Simulation summary

When TaNbW₂SeS₇ (Pm) is calculated with PBE+D3(BJ), the computed VBM–CBM gap is 0.00 eV.
We ran DFT-PBEsol on the (100) surface of SrCl2 (Pnnm) (9.9 Å film) and found that its computed VBM–CBM gap is 5.06 eV. In the lab, bulk SrCl2 (Fm-3m) shows a band gap of 7.5 eV.
When a (010) slab of SnSiO₄ (Cmmm) (9.8 Å slab) is calculated with HSE06@PBE, the computed VBM–CBM gap is 2.89 eV.
When a (112̄0) slab of bismuth antimonide (BiSb) (R3m) (8.9 Å slab) is calculated with rSCAN, the computed VBM–CBM gap is 0.21 eV.
When a (110) slab of chalcopyrite ZnGeP₂ (3.9 Å slab) is calculated with DFT-PBE, the computed VBM–CBM gap is 1.33 eV. Experiment gives bulk ZnGeP2 (I-42d) a band gap of 2.05 eV (experimental pseudodirect gap quoted from Landolt-Börnstein).
We ran PBE0@PBE on magnesium cadmium oxide (MgCd₂O₃) (P3̄m1) and found that its computed VBM–CBM gap is 2.51 eV.
We ran PBE0@PBE on a (110) slab of magnesium telluride (MgTe) (Fm3̄m) (8.4 Å slab) and found that its computed VBM–CBM gap is 2.27 eV. Experiment gives bulk MgTe (phase not stated) a band gap of 3.49 eV.
When a (110) slab of half-Heusler ScNiSb (F4̄3m) (10.7 Å slab) is calculated with PBE0, the computed VBM–CBM gap is 0.92 eV. As measured, bulk ScNiSb (F-43m) has a band gap of 0.38 eV (Arrhenius fit of resistivity).
When a (110) slab of stishovite (SiO₂) (P4₂/mnm) (11.9 Å slab) is calculated with DFT-PBEsol, the computed VBM–CBM gap is 3.89 eV. Experiment gives bulk SiO2 (P42/mnm) an optical gap of 8.75 eV (single crystal, 290 K, optical absorption threshold).
When β-Ge₃N₄ (P6₃/m) is calculated with DFT-r2SCAN, the computed VBM–CBM gap is 2.67 eV.
We ran WC on the Fe-Ni compound FeNi₃ (Fm3̄m) and found that its computed VBM–CBM gap is 0.00 eV.
When SnS2 (I-42d) is calculated with HSEsol, the computed VBM–CBM gap is 2.61 eV. As measured, SnS2 (hexagonal, P-3m1) has a band gap of 2.3 eV.
When FeSbS (P2₁/c) is calculated with DFT-r2SCAN, the computed VBM–CBM gap is 0.87 eV.
We ran DFT-r2SCAN on the (100) surface of PbCdSe2 (Pmn21) (8.1 Å film) and found that its computed VBM–CBM gap is 1.53 eV.
When the (10-10) surface of Ti2Ga (P63/mmc) (15.5 Å film) is calculated with rVV10, the computed VBM–CBM gap is 0.00 eV.
When a (010) slab of tantalum oxide (Ta₂O₅) (Pmmn) (6.5 Å slab) is calculated with DFT-PBEsol, the computed VBM–CBM gap is 1.86 eV. As measured, Ta2O5 (phase not stated) has a band gap of 4.0 eV (n-type).
We ran RPBE on lanthanum bismuth aluminum oxide (LaBiAl₂O₆) (R3) and found that its computed VBM–CBM gap is 3.26 eV.
We ran DFT-PBE on a (101̄0) slab of hexagonal MnTe (11.0 Å slab) (remark: not the ground state) and found that its computed VBM–CBM gap is 0.00 eV. Experimentally, MnTe (P63/mmc) has a band gap of 1.3 eV (roughly, an indirect gap, at liquid-helium temperature, on a bulk sample).
When gallium indium oxide (Ga₃InO₆) (P1) is calculated with HSE06@PBE, the computed VBM–CBM gap is 3.24 eV. As measured, In0.5Ga1.5O3 (alloy, monoclinic beta-Ga2O3 type (dominant), C2/m) has a band gap of 4.55 eV (film).
When Cs₂CdS₂O₆ (R3̄m) is calculated with HSE06@PBE, the computed VBM–CBM gap is 4.89 eV.
We ran PW91 on PtPdGeSi (Pmn21) and found that its computed VBM–CBM gap is 0.00 eV.
We ran DFT (LDA) on TiNi2Al (Fm-3m) and found that its computed VBM–CBM gap is 0.00 eV. As measured, it has a band gap of 0 eV (Heusler, a metal, no gap).
When a 2D sheet of GeBiSbTe₄ (C2/m) (thickness 1 layer) is calculated with DFT-HSE06, the computed VBM–CBM gap is 1.23 eV. As measured, bulk GeBiSbTe4 (trigonal, R-3m) has a band gap of 0.2 eV.
We ran DFT (LDA) on HgCdSeTe (Pmm2) and found that its computed VBM–CBM gap is 0.00 eV.
We ran HSE06@PBE on a (112̄0) slab of Na₂ClBr (R3̄m) (15.9 Å slab) and found that its computed VBM–CBM gap is 5.28 eV.
We ran HSE06@PBE on Na₅Cl₃Br₂ (C2/m) and found that its computed VBM–CBM gap is 5.80 eV.
We ran DFT (LDA) on SiGeN₂O (P2₁) and found that its computed VBM–CBM gap is 3.76 eV.
We ran DFT-PBEsol on a slab model of the (001) surface of yttrium aluminum arsenide (Y₂Al₃As₂) (~14 Å thick, indexed on the ordered crystal's axes, outermost As replaced by Sb) and found that its computed VBM–CBM gap is 0.00 eV.
When magnesium zinc sulfide (Mg₃ZnS₄) (Cmmm) is calculated with DFT-r2SCAN, the computed VBM–CBM gap is 1.83 eV.
We ran DFT-HSE06 on scandium indium aluminum nitride (ScInAl₂N₄) (Pm) and found that its computed VBM–CBM gap is 3.28 eV.
When aluminum hafnium zirconium oxide (Al₄HfZrO₁₀) (Amm2) is calculated with mBJ, the computed VBM–CBM gap is 5.85 eV.
We ran HSE06@PBE on a (100) slab of CsLiTeO₄ (I4̄) (15.1 Å slab) and found that its computed VBM–CBM gap is 4.41 eV.